Simulation summary

Cd₂HgSeTe₂ (Cm); PET-OMat-S (machine-learned potential); V/N 34.3 A^3/atom
CaMgAu₂Sn (F222); PBEsol; V/N 22.6 A^3/atom
Ni₂AgCuIn₂ (P3m1), -1% (112̄0) biaxial strain; HSEsol; V/N 14.5 A^3/atom
NiAuAl2 (R3m); LDA; V/N 14.4 A^3/atom
TiNb5 (C2/m); HSE06; V/N 17.7 A^3/atom
Li2TeO3 (P321); PBEsol; V/N 12.6 A^3/atom; vs experiment: Li2TeO3 (C2/m): volume 27.53 Å³/atom (diffraction)
Sc3BrCl2I6 (Cm); PET-OMat-S+D3(BJ) (machine-learned potential); V/N 40.4 A^3/atom
ZnAl₂SeTe₃ (P1), uniaxially strained by -1.5% along [001]; r2SCAN+SOC; V/N 29.2 A^3/atom
YAgTe₂ (P2₁2₁2₁); MACE-MPA-0+D3(BJ) (machine-learned potential); V/N 28.4 A^3/atom
perovskite bismuth indate (Pna2₁); r²SCAN; V/N 14.1 A^3/atom; vs experiment: volume 13.99 Å³/atom (diffraction)
ScGaAlN₃ (I4mm), +1.5% (110) biaxial strain; r²SCAN; V/N 10.0 A^3/atom
Zr₃Sc₂Zn (P4/mmm); vdW-DF-cx; V/N 21.0 A^3/atom
ScGaAl (P4/nmm); PBEsol; V/N 17.9 A^3/atom
Cs₂Cd₂SPo₂ (C2/m), uniaxially strained by +2% along [001]; LDA; V/N 37.1 A^3/atom
WP₂ (tungsten diphosphide) (Cmc2₁); PET-OMAD-S (machine-learned potential); V/N 14.5 A^3/atom; vs experiment: volume 14.64 Å³/atom (diffraction)
chalcopyrite ZGP (I4̄2d), -0.5% (110) biaxial strain; PBEsol; V/N 19.6 A^3/atom; vs experiment: unstrained ZnGeP2 (I-42d): volume 20.05 Å³/atom (diffraction)
TiTaNb₂ (Pmmm); r2SCAN+SOC; V/N 17.7 A^3/atom
CaZn5O6 (P31m); rigid-ion Morse (force field); V/N 12.5 A^3/atom
VNbGe₄ (C2/m); r²SCAN; V/N 15.4 A^3/atom
B₂NP (P3m1), at p = 4 GPa; PBEsol; V/N 8.5 A^3/atom
TiRuNiAl (F4̄3m); HSE06; V/N 13.1 A^3/atom
WO3 (P-421m), -0.75% biaxial strain in the (100) plane; r²SCAN; V/N 13.7 A^3/atom; vs experiment: unstrained WO3 (P21/c): volume 13.22 Å³/atom (diffraction)
SiSe2 (Ibam); SevenNet-l3i5+D3(BJ) (machine-learned potential); V/N 26.4 A^3/atom; vs experiment: volume 28.25 Å³/atom (diffraction)
Pb₃HgSTe₃ (Pm); LDA; V/N 35.0 A^3/atom
Ag₃Ga (Pm3̄m); HSE06; V/N 17.3 A^3/atom
RbHI₂ (I4/mcm); r2SCAN+D3(BJ)-ATM; V/N 36.9 A^3/atom
Zr₂InB₂ (Cmmm); PBEsol; V/N 14.8 A^3/atom
LaVO₄ (lanthanum vanadate) (P4/nbm), at p = 1.5 GPa; PBEsol; V/N 12.9 A^3/atom; vs experiment: LaVO4 (P21/c) at ambient pressure: volume 13.90 Å³/atom (293 K, diffraction)
MgY₃Si₂ (P4/mmm); r2SCAN+D3(BJ)-ATM; V/N 23.3 A^3/atom
BaMg (Fd3̄m); r2SCAN+SOC; V/N 36.3 A^3/atom
Nb4RuAlC2 (P-6m2); HSE12s; V/N 13.9 A^3/atom
LaNiIn₃ (I4̄m2); LDA; V/N 22.4 A^3/atom